Computed values

At the GGA-PBE level, SrCaZn4Bi4 (space group P2/m) (remark: doubtful) shows an electronic DOS in a window of about ±0.2 eV centered on the Fermi energy of 0.067 states/eV per atom. At the DFT-LDA level, TaVCrC (space group P-3m1) shows a V/N of 11.8 Å³ per atom. According to GGA-PBEsol, TaSnS2Te2 (space group Imm2) has an electronic DOS in a window of about ±0.4 eV centered on the Fermi energy of 0.447 states/eV per atom. According to PET-MAD-S 1.6 (machine-learned potential), NbSi4C5 (space group P3m1) has a formation enthalpy of -0.19 eV per atom. At the PBE+U level, FeCrAsO5 (space group C2/c) shows a lattice parameter along the a axis of 7.951 angstrom, a unit-cell parameter b of 7.954 angstrom, a c-axis length of 7.355 angstrom and an angle between the a and c axes of the conventional cell of 121.8 deg. At the GGA-PBE level, YFeO3 (space group Pm-3m) shows a V/N of 10.7 Å³ per atom. When YFeO3 (Pnma) is measured, the volume is 11.19 Å³/atom (diffraction). At the EAM (force field) level, Pd2PtNi5 (space group Cmmm) shows a B_0 of 180 GPa. At the PBE+D3(BJ) level, γ-Ge3N4 (space group Fd-3m) (+2% equibiaxial strain in (111), other strain components zero) shows a calculated E_g^dir of 1.816 eV. At the vdW-DF-C09 level, Zn2SSe (space group P-4m2) shows a B_0 of 77 GPa. According to GGA-PBEsol, PtAg2H2 (space group Immm) (+0.75% uniaxial strain parallel to [010]) has a V/N of 11.4 Å³ per atom. At the GGA-PBEsol level, a sheet of VAsBr (+2% biaxial strain in its plane) shows a calculated bandgap of 0.00 eV. According to PET-OMat-S (machine-learned potential), MnFeP2 (space group Pmn21) has a formation enthalpy of -0.63 eV per atom. At the HSE level, ZnCd3S4 (space group P1) shows a calculated bandgap of 2.35 eV. At the non-SCC DFTB (tight binding) level, Si5C3 (space group P-43m) (biaxial ε_∥ = +3%, (001) plane) shows a lowest optical phonon frequency at Γ (imaginary shown as negative) of 229.4 cm-1. According to PET-MAD-S 1.6 (machine-learned potential), a 2D sheet of ZnCl2 (biaxial in-plane strain ε = +2%) has a lowest optical phonon frequency at Γ (imaginary shown as negative) of 120.0 cm-1. According to GGA-PBEsol, Ga3Te2S (space group P-3m1) has a V/N of 22.0 Å³ per atom. At the GGA-PBEsol level, NbMoN2 (space group Pnnm) (remark: doubtful: it includes the strain energy of another functional's geometry) shows an energy relative to the P-3m1 ordering with 25% unlike pairs of -16.74 meV atom⁻¹. At the r²SCAN level, Hf3Cu4Ga2 (space group P-62m) shows an electronic DOS in a window of about ±0.2 eV centered on the Fermi energy of 0.452 states/eV per atom. At the GGA-PBEsol level, CaSrNF (space group R3m) (biaxial ε_∥ = +1%, (0001) plane) shows a V/N of 17.0 Å³ per atom. At the DFT-LDA level, EuTiO3 (space group I4/mcm) (+2.4% biaxial strain in the (001) plane) shows a net magnetic moment μ of 1.36 Bohr magnetons per atom. When unstrained EuTiO3 (perovskite, slightly tetragonal at low temperature, I4/mcm) is measured, the saturation moment per atom is 1.346 μB (powder, SQUID magnetometry). According to DFT-LDA, ScAlSiO (space group R-3m) has an electronic DOS in a window of about ±0.2 eV centered on the Fermi energy of 0.130 states/eV per atom. According to r2SCAN+rVV10, Pb6C5Ge (space group R3) has an electronic DOS in a window of about ±0.4 eV centered on the Fermi energy of 0.060 states/eV per atom. At the DFT-LDA level, In2B2N3P (space group Pmm2) (under an applied pressure of 2 GPa) (remark: doubtful) shows a hole effective mass m_h* harmonically averaged over directions of 0.412 m_0. At the Tersoff (force field) level, SiGe (space group P-6m2) (uniaxial ε_[11-20] = +2%, ε_⊥ = 0) (remark: without LO-TO splitting) shows an ω_max(Γ) of 494 cm-1. As measured, Si0.5Ge0.5 (diamond-type random alloy, Fd-3m) has a highest zone-centre phonon of 490 cm⁻¹ (film, 300 K, Raman scattering).